Calculated properties

compound, space group, case, method, remark, result, observed
Ni3PdTiZr2As4, "P1, No. 1", "neutral H at an interstitial site, pure-element reservoirs, 33-atom supercell", rev-vdW-DF2, doubtful: it includes the strain energy of another functional's geometry, E_form 0.6 eV, -
Al2GaAs3, "Pmn21, No. 31", "(100) facet, t_film = 10.0 Å", r2SCAN+SOC, -, ionisation energy 5.5 eV, -
Cu2PdHf2, "P4/mbm, No. 127", -, OFR2, -, "near-Fermi-level density of states (DOS, window half-width ≈ 0.4 eV) 0.755 states/eV per atom", -
CoPt3, R-3m, -, HSE06, -, "near-Fermi-level density of states (DOS, window half-width ≈ 0.2 eV) 0.480 states/eV per atom; spin polarisation of the electronic states near the Fermi level 10.20 %; max. atomic spin moment m_s 2.345 Bohr magnetons", "CoPt3 (Pm-3m): ordered moment 1.64 μB (for Co, polarized neutron diffraction)"
ZnCd5S4Se2, "Pmm2, No. 25", -, r²SCAN, -, directional harmonic mean hole mass ⟨1/m_h*⟩⁻¹ 0.331 m_e, -
AgCrTi2, "P4/mmm, No. 123", "substitutional Fe impurity at the Cr site, 25% Fe substitution", MS2, -, "near-Fermi-level density of states (DOS, window half-width ≈ 0.4 eV) 0.864 states/eV per atom", -
AlNb2C MAX phase, "P63/mmc, No. 194", "substitutional Ni impurity at the Al site, 1 in every 8 substituted", r²SCAN, -, "near-Fermi-level density of states (DOS, window half-width ≈ 0.4 eV) 0.431 states/eV per atom", -
SnVS4, "P21/c, No. 14", "(001) facet, t_film = 6.2 Å", HSE06, -, magnetization M 0.2 μB per atom, -
Ga2IrLa5, "Pbam, No. 55", "neutral La vacancy (next to 1 Ir), pure-element reservoirs, 32-atom supercell", r2SCAN+D3(BJ), -, E_form 2.9 eV, -
In4Bi, C2/m, "(001) surface, 11.0 Å film", HSE12s, -, "near-Fermi-level density of states (DOS, window half-width ≈ 0.2 eV) 0.520 states/eV per atom", -
Al5InSb6, "Pm, No. 6", "neutral Sb vacancy (site 6 of 6), 48-site supercell", r²SCAN, -, net spin magnetisation per cell 1 Bohr magnetons; max. atomic spin moment m_s 0.152 Bohr magnetons, -
NiTa2O6, P42/mnm, "(100) surface, 9.5 Å film", PBEsol, -, γ_surf 1.2 J/m², -
GaInSb2, "Pmc21, No. 26", "substitutional Pb impurity at the In site, 1 in every 8 substituted", r²SCAN, -, lattice parameter a 4.483 Å; unit-cell parameter b 7.825 Å; c lattice constant 7.381 Å; mean dopant-site bond length (CN = 4) 2.955 Å; change in cell volume per atom 1.607 %, -
In3CuAu12, "Amm2, No. 38", "neutral N at an interstitial site, 32-site supercell", HISS, -, "near-Fermi-level density of states (DOS, window half-width ≈ 0.4 eV) 0.234 states/eV per atom", -
Mo2Se3Te, C2/m, "sheet, 1 layer", optB88-vdW, -, energy of cleavage 0.4 J/m², -
Pd2Ti, "I4/mmm, No. 139", "substitutional Ge impurity at the Pd site, 1 in every 18 substituted", rMS-RPBEl, -, "near-Fermi-level density of states (DOS, window half-width ≈ 0.4 eV) 0.535 states/eV per atom", -